[SCAN] InGaBi2 (P3m1): V/N = 34.9 A^3/atom
[PET-OMat-S (machine-learned potential)] AgCu₄PtSn₂ (Pmm2): V/N = 15.6 A^3/atom
[DFT-HSE06] SrAg₂Pt (Cmcm): V/N = 22.6 A^3/atom
[BEEF-vdW] Sc₄Pd₃Zn (P4/mmm): V/N = 18.5 A^3/atom
[DFT-HSE06] cubic pyrochlore Ca₂Ta₂O₇, uniaxial [110] strain of +0.5%: V/N = 13.0 A^3/atom; vs expt.: unstrained Ca2Ta2O7 (Fd-3m): volume 12.67 Å³/atom (diffraction)
[SevenNet-0 (machine-learned potential)] Sb₄N₆S (Pnnm): V/N = 21.5 A^3/atom
[DFT-PBEsol] Nb₄CoPtAl₆ (P3̄m1), -1.6% biaxial strain parallel to (0001): V/N = 14.6 A^3/atom
[DFT-PBEsol] Au₅Ge (C2/m): V/N = 17.3 A^3/atom
[DFT-r2SCAN] BaMg₂Ag₄ (I4/mmm): V/N = 22.3 A^3/atom
[DFT-PBEsol] ZrSn5Ga2O2 (Amm2): V/N = 20.1 A^3/atom
[DFT-HSE06] NaAgCrO4 (I-4): V/N = 17.8 A^3/atom
[vdW-DF3-opt2] beta-InSe, P63/mmc before relaxation: V/N = 29.8 A^3/atom